Computed values

Crystal, Space group, System, Theory, Calculated minimum direct energy gap [eV], experimental value
MgTe (magnesium telluride), "P6_3mc, No. 186", "(10-10) face, 4.0 Å film", PBE0@PBE, 4.315, bulk MgTe (F-43m): band gap = 3.6 eV
Y2Sc3N5, "I4/mmm, No. 139", "(110) face, 9.4 Å film", r2SCAN+D3(BJ)-ATM, 0.509, -
AlBN2, -, "(11-20)-oriented film, about 7 Å thick, with As for the outermost N", PBE+D3(BJ), 1.625, -
Pb2SSe, "P4mm, No. 99", "(110) face, 9.2 Å film", LDA, 0.826, "bulk PbS0.5Se0.5 (alloy, Fm-3m): band gap = 0.33 eV (300 K)"
Al3AsSb2, "Imm2, No. 44", "(010) face, 12.7 Å film", PBEsol, 1.004, -
B1 zinc monoxide, -, "(001) face, 6.4 Å film", PBE0@PBE, 4.497, "bulk ZnO (P63mc): band gap = 3.37 eV (powder, 10 K, photoluminescence)"
In3P2As, Imm2, -, HSE06@PBE, 1.091, -
GaInN2, "I-42d, No. 122", "(110) face, 3.4 Å film", HSE06@PBE, 2.656, "In0.5Ga0.5N (alloy, wurtzite, P63mc): band gap = 1.75 eV (film, 295 K, optical absorption)"
ZrTiO4 (zirconium titanate), "I4_1/a, No. 88", "(001) face, 5.2 Å film", PBE, 3.240, "bulk ZrTiO4 (alloy, Pbcn): band gap = 3.65 eV (diffuse reflectance at room temperature)"
InCuSeS, "Cc, No. 9", -, r2SCAN, 0.264, "InCuSeS (alloy, I-42d): band gap = 1.2 eV"
GaSc2N3, "P-3m1, No. 164", -, RPBE, 2.077, -
MgZnO2, R3m, "(11-20) surface, 9.8 Å film", r2SCAN, 2.409, "MgZnO2 (alloy, P63mc): band gap = 4.5 eV (film)"
PbS (lead sulphide), -, "(110)-oriented film, about 8 Å thick, with Sn for the outermost Pb", GLLB-SC, 2.542, -
GaAlN2, Pmc21, "(010) surface, 16.3 Å film", PBE0@PBE, 4.486, -
GeSiO4, "Cmmm, No. 65", "(010) face, 6.1 Å film", r2SCAN+D3(BJ), 3.374, -
α-quartz germanium oxide, "P3_221, No. 154", "(0001) face, 7.7 Å film", HSE06@PBE, 4.370, "bulk GeO2 (hexagonal, quartz type, P3121): band gap = 6.6 eV"
AlGaIn2P4, "Cm, No. 8", -, PBE, 1.041, -
rock-salt MgSe, Fm-3m, -, PBE, 2.531, "MgSe (zinc blende, F-43m): band gap = 4.05 eV (300 K)"
Ga2NAs, -, "(11-20) film, about 7 Å thick (on the ordered crystal's own axes), with P for the outermost As", HSE06, 1.349, -
vacancy-ordered double perovskite cesium hexachlorotellurate(IV), -, -, HSE06, 3.744, -
CaBaF4, "R-3m, No. 166", "(11-20) face, 8.4 Å film", HSE06@PBE, 7.498, -
GeSi2N4, "P2_1/m, No. 11", "(010) face, 6.0 Å film", LDA, 1.460, -
ZnTa2O6 (zinc tantalate), "C2, No. 5", "(001) face, 17.5 Å film", HSE06@PBE, 5.893, bulk ZnTa2O6 (Pbcn): band gap = 4.36 eV
Zn3SeTe2, "P3m1, No. 156", "(11-20) face, 4.3 Å film", HSE06@PBE, 3.263, -